Computed values

At the optB88-vdW level, lithium aluminum selenide in R-3m, no. 166 shows a volume of 19.2 Å³ per atom. At the DFT-PBE level, an ultrathin sheet of Pb<sub>3</sub>GeSSe<sub>2</sub>Te (+0.75% uniaxial strain along the shortest lattice vector) (remark: doubtful) shows an ionization energy of 4.58 eV. According to PBE+D3(BJ), Bi<sub>3</sub>SbSeTe<sub>5</sub> in Cm, no. 8 has a volume of 32.0 Å³ per atom. At the DFT-PBEsol level, SnMgO<sub>2</sub> in P2<sub>1</sub>/m, no. 11 ([010] axis strained uniaxially by +1%) shows a lattice constant a of 4.974 Å, a lattice constant b of 3.543 Å, a lattice constant c of 7.449 Å, a density of 4.550 g/cm³, a mean distance to the nearest neighbour of 2.034 Å and a shortest distance from Mg to its first shell of neighbours of 1.993 Å. At the PET-OMat-S (machine-learned potential) level, WSnTe<sub>8</sub> in P422, no. 89 (remark: without LO-TO splitting) shows a highest zone-center phonon of 159 cm⁻¹. At the DFT-PBEsol level, PtPdCl<sub>4</sub> in Pc, no. 7 shows an elastic Debye temperature of 107.9 K. According to PBE+D3(BJ), antimony telluride in R-3m, no. 166 (-3% (0001) biaxial strain) has a lowest optical phonon at the zone centre (negative if imaginary) of 51.61 cm⁻¹. At the DFT-PBE level, Ag2BrI in C2/m (+3.6% shear strain between [010] and [100]) (remark: doubtful) shows a hole mass (harmonic mean over directions) of 0.518 m_e. According to DFT-PBE, LaAuAl3 in I4mm has a volume of 21.1 Å³ per atom. According to SevenNet-0 (machine-learned potential), ScGaAl4N6 in P3m1 (remark: without LO-TO splitting) has a highest zone-center phonon of 795 cm⁻¹. According to PET-MAD-S 1.6 (machine-learned potential), MoWN<sub>2</sub> in P-6m2, no. 187 (shear strain of +1.8% between the [11-20] and [0001] directions) has an energy relative to the unstrained cell of 2.495 meV/atom and a shear stress of 4.397 GPa. At the DFT-PBE level, GeSi4C4Sn in R3m (+1.6% biaxial strain in the (0001) plane, other dimensions held) shows a mean distance to the nearest neighbour of 1.981 Å, a shortest distance from Si to its first shell of neighbours of 1.857 Å and a longest distance from Si to its first shell of neighbours of 2.023 Å. At the DFT-PBE level, Mn<sub>2</sub>PCl in P3m1, no. 156 (FM) (remark: doubtful: it includes the strain energy of another functional's geometry) shows a formation energy of -0.13 eV per atom. According to DFT-PBE, Mg3CdZn2O6 in Cm (remark: doubtful) has a hole mass (harmonic mean over directions) of 0.988 m_e. According to PET-OMat-S+D3(BJ) (machine-learned potential), monoclinic indium monoselenide in C2/m, no. 12 (remark: without LO-TO splitting) has a highest zone-center phonon of 209 cm⁻¹. In experiments on InSe (γ (3R), R3m), the highest zone-centre phonon is 225 cm⁻¹ (single crystal, A1 nonpolar mode, Raman scattering). At the DFT-PBEsol level, Li<sub>2</sub>F<sub>3</sub> in R-3c, no. 167 shows a density of 2.500 g/cm³, a mean distance to the nearest neighbour of 1.935 Å, a lattice constant a of 4.721 Å, a lattice constant c of 14.63 Å and a mean distance from the Li site to its 6 nearest neighbours of 1.980 Å. At the PBE+U level, zinc blende lead selenide shows a volume of 40.9 Å³ per atom. Measurements on PbSe (Fm-3m) find a volume of 28.67 Å³/atom (298 K, diffraction). According to PET-OMAD-S+D3(BJ) (machine-learned potential), HfZr2GeO8 in P-4m2 (at 4 GPa) has a volume of 10.4 Å³ per atom. According to DFT-PBE, hexagonal close-packed osmium has a density of states within about 0.2 eV of the Fermi level of 0.599 states/eV per atom and a mean Fermi velocity of 7.708 10⁵ m/s. At the SevenNet-0 (machine-learned potential) level, Nb<sub>2</sub>Ta<sub>2</sub>HfSi<sub>5</sub> in R3m, no. 160 (remark: doubtful: it relaxed to a cell whose proportions differ from the given one's by over 8%) shows an elastic constant C44 of 100.2 GPa, a Poisson's ratio (Hill average) of 0.392, a longitudinal speed of sound in a polycrystal of 4.761 km/s, a transverse speed of sound in a polycrystal of 2.009 km/s and an elastic Debye temperature of 262.2 K. At the DFT (LDA) level, Cu<sub>5</sub>Ni in C2/m, no. 12 shows a density of states within about 0.2 eV of the Fermi level of 0.396 states/eV per atom. According to PET-OMAD-S+D3(BJ) (machine-learned potential), In<sub>4</sub>SbAs<sub>2</sub>P in P-42m, no. 111 has a bulk modulus of 57 GPa. According to PET-OMat-S (machine-learned potential), SnHfO<sub>4</sub> in Cmmm, no. 65 (-1% (001) biaxial strain) has an energy relative to the unstrained cell of 2.596 meV/atom and a mean in-plane stress, positive in tension of -3.295 GPa. At the DFT-PBE level, CuLi<sub>2</sub>N in P3m1, no. 156 ([11-20] axis strained uniaxially by +4.5%) shows a density of states within about 0.2 eV of the Fermi level of 0.092 states/eV per atom, an energy relative to the unstrained cell of 6.070 meV/atom and a uniaxial stress, positive in tension of 3.642 GPa. At the PBEsol+SOC level, Rh<sub>6</sub>B<sub>2</sub>Sn<sub>5</sub> in P-62m, no. 189 shows a density of states within about 0.4 eV of the Fermi level of 0.311 states/eV per atom. At the SevenNet-0 (machine-learned potential) level, CsCl-type ZrCu (+3% (111) biaxial strain) shows a volume of 18.0 Å³ per atom. According to DFT-r2SCAN, WMo3N2 in C2/m (+1% biaxial strain in the (010) plane) has a density of states within about 0.4 eV of the Fermi level of 0.546 states/eV per atom, an energy relative to the unstrained cell of 3.838 meV/atom and a mean in-plane stress, positive in tension of 5.404 GPa. According to DFT-PBEsol, SnGe<sub>2</sub>Si<sub>3</sub>N<sub>8</sub> in C2, no. 5 (-1% (001) biaxial strain) (remark: doubtful) has a hole mass (harmonic mean over directions) of 1.299 m_e. According to DFT-r2SCAN, InKCs<sub>2</sub>I<sub>6</sub> in Fm-3m, no. 225 (+2.4% (001) biaxial strain) has a density of 3.863 g/cm³, a mean distance to the nearest neighbour of 3.273 Å, a shortest distance from K to its first shell of neighbours of 3.309 Å, a longest distance from K to its first shell of neighbours of 3.442 Å and a strain normal to the (001) plane of -0.788 %. According to r²SCAN+rVV10, Co<sub>2</sub>MoTiSi<sub>2</sub> in Pmn2<sub>1</sub>, no. 31 has a formation energy of -0.65 eV per atom. According to DFT-PBE, Al<sub>2</sub>RhCo in P4/mmm, no. 123 has a density of 7.108 g/cm³, a mean distance to the nearest neighbour of 2.518 Å, a lattice constant a of 2.941 Å, a lattice constant c of 5.829 Å and a mean distance from the Rh site to its 14 nearest neighbours of 2.733 Å. According to SevenNet-l3i5 (machine-learned potential), YTi<sub>3</sub>N in Pm-3m, no. 221 has a formation energy of -0.60 eV per atom.